First-principles data

magnesium metagermanate (MgGeO3) (I4/mcm, no. 140) | rigid-ion Morse (force field) (remark: without LO-TO splitting) | ω_max(Γ) 1011 1/cm; vs lab value: MgGeO3 (R-3): highest zone-centre phonon = 722 cm⁻¹ (powder, Raman and infrared spectroscopy)
RbCd4P3 (R-3m, no. 166), cell parameters taken from KCd4P3 | PBEsol (remark: without LO-TO splitting) | ω_max(Γ) 281 1/cm
Pb2SnTiO6 (P4/mmm, no. 123) | MACE-MPA-0 (machine-learned potential) (remark: without LO-TO splitting) | ω_max(Γ) 704 1/cm
InGa4AlN6 (P3m1, no. 156) | PET-OMAD-S (machine-learned potential) (remark: without LO-TO splitting) | ω_max(Γ) 752 1/cm